Computed values

rhombohedral SnKP [R-3m] | r²SCAN+rVV10 | magnetization M: 0.00 μB/atom
tetragonal Al<sub>8</sub>Fe<sub>4</sub>Nb [I4/mmm] | r2SCAN meta-GGA | calculated band-gap energy: 0.00 eV
orthorhombic arsenic trioxide [Ima2] | GGA-PBE | magnetization M: 0.00 μB/atom
olivine-type ScLiSiO<sub>4</sub> | r2SCAN meta-GGA | density ρ: 3.20 g cm⁻³ | energy relative to competing phases: -15 meV/atom | cohesive energy per atom: 6.30 eV per atom
Mn(HPO4)(OH) [Cc] | r²SCAN+U+rVV10 | maximum on-site magnetic moment: 3.34 Bohr magnetons | net magnetization: 0.00 T | energetic preference for ferromagnetism over the lowest-lying alternative ordering: -1 meV per magnetic atom
NaFePO4 [Cmcm] | r²SCAN+U | maximum on-site magnetic moment: 3.42 Bohr magnetons | net magnetization: 0.00 T | energetic preference for ferromagnetism over the lowest-lying alternative ordering: -4 meV per magnetic atom
orthorhombic CuRbSb<sub>2</sub>Se<sub>4</sub> [Cmcm] | r²SCAN+rVV10 | K<sub>0</sub>: 43 GPa
monoclinic TiLaCsO<sub>4</sub> [P2<sub>1</sub>] | HSE06 hybrid DFT | calculated band-gap energy: 5.41 eV
monoclinic TcVBr<sub>2</sub>Cl<sub>4</sub> [C2] | r²SCAN+U+rVV10 | maximum on-site magnetic moment: 2.34 Bohr magnetons | net magnetization: 0.00 T | energetic preference for ferromagnetism over the lowest-lying alternative ordering: -59.3 meV per magnetic atom
orthorhombic NiLa [Cmcm] | r2SCAN meta-GGA | calculated band-gap energy: 0.00 eV [measured: band gap = 0 eV (a metal, no gap)]
cubic NpNaO<sub>3</sub> [Im-3] | r2SCAN meta-GGA | maximum on-site magnetic moment: 1.84 Bohr magnetons | net magnetization: 0.33 T | energetic preference for ferromagnetism over the lowest-lying alternative ordering: 16 meV per magnetic atom
trigonal AlKGe<sub>3</sub>O<sub>8</sub> [P-3m1] | r²SCAN+rVV10 | average volume per atom: 13.9 Å³/atom
monoclinic ReTiCa<sub>2</sub>O<sub>6</sub> [P2<sub>1</sub>/c] | HSE06 hybrid DFT | maximum on-site magnetic moment: 1.38 Bohr magnetons | net magnetization: 0.00 T | energetic preference for ferromagnetism over the lowest-lying alternative ordering: -64 meV per magnetic atom
rhombohedral K<sub>2</sub>SrC<sub>2</sub>O<sub>6</sub> [R-3m] | r²SCAN+rVV10 | density ρ: 2.96 g cm⁻³ | energy relative to competing phases: 16 meV/atom | cohesive energy per atom: 5.49 eV per atom
Ca2Pt2Si [C2/c] | r2SCAN meta-GGA | shear elastic modulus: 41 GPa | Young's modulus (Y): 106 GPa
orthorhombic Ni<sub>3</sub>V<sub>2</sub> [Immm] | r2SCAN meta-GGA | K<sub>0</sub>: 230 GPa
CaFe2O4 [Cmc21], transition: Néel | r²SCAN+U fit to orders | mean-field Néel temperature T_N from energy mapping: 1208 K | Curie-Weiss temperature from energy mapping: -1231 K | magnon bandwidth W from a fit to the energies of magnetic configurations: 127 meV | spin-wave velocity (total-energy mapping): 34.3 km s⁻¹ [measured: CaFe2O4 (Pnma): Curie-Weiss temperature = -580 K]
monoclinic IrRu<sub>2</sub>Sb<sub>3</sub>S<sub>3</sub> [Pc] | GGA-PBE | enthalpy of formation: -0.42 eV per atom
RaB2O3F2 [P321] | HSE06 hybrid DFT | calculated band-gap energy: 8.24 eV
monoclinic SnThF<sub>6</sub> [P2] | r2SCAN meta-GGA | enthalpy of formation: -3.62 eV per atom
monoclinic Cu<sub>2</sub>SiS<sub>3</sub> [Cc] | DD-r²SCANH with spin-orbit coupling | calculated band-gap energy: 2.55 eV [measured: band gap = 2.56 eV (powder)]
tetragonal Cu<sub>2</sub>BiO<sub>4</sub> [I4<sub>1</sub>/a] | r²SCAN+rVV10 | density ρ: 8.29 g cm⁻³ | energy relative to competing phases: -32 meV/atom | cohesive energy per atom: 4.17 eV per atom
LiBF4 [I41/amd] | HSE06 hybrid DFT | average volume per atom: 10.2 Å³/atom [measured: LiBF4 (P3121): volume = 12.67 Å³/atom (200 K, diffraction)]
orthorhombic MgCuAcSe<sub>3</sub> [Cmcm] | HSE06 hybrid DFT | magnetization M: 0.00 μB/atom